Computed values

Within DFT (PBEsol), MnCoPdNi (space group Pmmm) is found to have a volume of 12.0 Å³ per atom. half-Heusler DyPtBi was studied in DFT (PBE), where its volume equals 26.0 Å³ per atom. Within MACE-MPA-0+D3(BJ) (machine-learned potential), WMoSe2S2 (space group P-6m2) (2 + 2 superlattice) is found to have a volume of 19.2 Å³ per atom. fcc calcium (space group Fm-3m) was studied in DFT (PBEsol), where its volume equals 40.6 Å³ per atom. Experiment gives it a volume of 43.34 Å³/atom (diffraction). Within SevenNet-0 (machine-learned potential), LaCuSn (space group P63/mmc) is found to have a volume of 25.3 Å³ per atom. Within DFT (PBE), Sn2Pb2Se2TeS (space group P4/mmm) (1 + 1 superlattice) is found to have a volume of 29.7 Å³ per atom. TiWSe4 (space group P-6m2) was studied in GFN1-xTB (tight binding) (remark: doubtful: it relaxed to a cell whose proportions differ from the given one's by over 8%), where its volume equals 18.8 Å³ per atom. TiRuNiAl (space group P4mm) was studied in DFT (PBE), where its volume equals 13.6 Å³ per atom.